Simulation summary

N7Ti6Zr in No. 12; vdW-DF-cx; density of states within about 0.4 eV of the Fermi level: 0.418 states/eV per atom
hexagonal CdSe; Stillinger-Weber (force field) (remark: without LO-TO splitting); highest zone-center phonon: 260 cm-1
Bi2Ga2Mn2O9 in No. 55; PBE+U; formation energy: -1.98 eV/atom
ordered Mg0.8Cd0.2O in No. 71; DFT (PBEsol); electron effective mass: 0.31 m_e
BaAlBO3F2 in P-62c, -1.5% uniaxial strain along [0001]; WC; electron effective mass: 0.45 m_e
InGa2NAs2 in P3m1; PET-OMAD-S (machine-learned potential); formation energy: 0.04 eV/atom
Cd4PTe2Br in Pmm2, +0.8% uniaxial strain along [100]; DFT (PBE); energy relative to the unstrained cell: 0.279 meV/atom; uniaxial stress, positive in tension: 0.341 GPa
double perovskite Ba2O6ScTa; DFT (PBEsol); volume: 13.7 Å³/atom
Ba2LaNbO6 in No. 12, +0.75% biaxial strain in the (010) plane; PET-OMat-S (machine-learned potential); volume: 16.8 Å³/atom [experimental value: unstrained Ba2LaNbO6 (C2/m): volume 16.10 Å³/atom (diffraction)]
Ba2CaIrO6 in Fm-3m, +1.6% uniaxial strain along [001]; DFT (PBE) (remark: not the ground state); calculated band gap: 0.00 eV
ordered PbZr0.5Ti0.5O3 in No. 123; DFT (PBE); lowest optical phonon at the zone centre (negative if imaginary): -231.9 cm⁻¹; mean electronic relative permittivity: 7.492 [experimental value: PbZr0.5Ti0.5O3 (perovskite, P4mm): electronic permittivity 5.64 (film, spectroscopic ellipsometry)]
Rh2Si2Th in No. 139; r2SCAN meta-GGA; lowest optical phonon at the zone centre (negative if imaginary): 114.0 cm⁻¹
N3NbTiZr in No. 44, -2.4% biaxial strain in the (001) plane; CHGNet 0.3.0 (machine-learned potential); volume: 10.8 Å³/atom
cubic SrZrO3 in Pm-3m, +3% biaxial strain in the (111) plane, other dimensions held; MACE-MPA-0 (machine-learned potential); energy relative to the unstrained cell: 27.72 meV/atom; mean in-plane stress, positive in tension: 9.346 GPa
ordered Cs0.5Rb0.5 in No. 123, -3.6% biaxial strain in the (001) plane; optB86b-vdW; density of states within about 0.2 eV of the Fermi level: 0.986 states/eV per atom; mean Fermi velocity: 4.570 10⁵ m/s; mean in-plane stress, positive in tension: 0.043 GPa
MoN3W2 in No. 187, -1% biaxial strain in the (0001) plane; PET-MAD-S 1.6 (machine-learned potential) (remark: without LO-TO splitting); highest zone-center phonon: 482 cm-1
F2In2O5Pb3 in No. 139; LDA+U; electron effective mass: 0.48 m_e
HfSe2, nanosheet, on the lattice of HfS2; HSE06 hybrid DFT; calculated smallest direct gap: 2.060 eV
C2HfSi in No. 160, +0.5% uniaxial strain along [1-100]; DFT (PBE) (remark: without LO-TO splitting); highest zone-center phonon: 764 cm-1
ordered Sc0.5In0.5N in No. 123, at 1.5 GPa; GW (G0W0 from LDA); calculated band gap: 1.11 eV
CNNbZr in No. 123; DFT (PBEsol); density of states within about 0.2 eV of the Fermi level: 0.356 states/eV per atom; mean Fermi velocity: 7.905 10⁵ m/s
ordered AlP0.5As0.25Sb0.25 in No. 25; LDA+SOC; volume: 22.7 Å³/atom
RbO4Cl in F-43m, -1.2% biaxial strain in the (001) plane; DFT (PBE); density: 2.594 g/cm³; mean distance to the nearest neighbour: 1.767 Å; shortest distance from Cl to its first shell of neighbours: 1.471 Å; longest distance from Cl to its first shell of neighbours: 1.471 Å; strain normal to the (001) plane: 1.049 % [experimental value: unstrained RbO4Cl (Pnma): density 3.01 g/cm³]
CdH2O4Sn in No. 6; DFT (PBE) (remark: doubtful); hole mass (harmonic mean over directions): 1.759 m_e
ordered Sn0.125Si0.875C in No. 6, +6.75% shear strain between [010] and [001]; HSE06@PBE; calculated band gap: 2.24 eV
SeTe in No. 216; DFT (PBEsol); volume: 36.2 Å³/atom
AlFe2SbY2 in No. 38; DFT (PBE); magnetic moment: 0.41 μB/atom
C7Si5 in No. 8; DFT (PBEsol); calculated band gap: 0.00 eV
HfO5W in No. 107, at 6 GPa; DFT (PBE); lattice constant a: 5.298 Å; lattice constant c: 9.322 Å; density: 5.614 g/cm³; mean distance to the nearest neighbour: 1.856 Å; shortest distance from Hf to its first shell of neighbours: 1.950 Å; longest distance from Hf to its first shell of neighbours: 1.996 Å
Ti4NbN5 in C2/m, +2% uniaxial strain along [100]; GFN1-xTB (tight binding); volume: 8.6 Å³/atom
CdMoO6Te in No. 113; HSE06@PBE; calculated band gap: 4.52 eV [experimental value: band gap 3.59 eV (tetragonal)]
Al2NP in No. 160; LAK (remark: doubtful: it includes the strain energy of another functional's geometry); formation energy: -0.78 eV/atom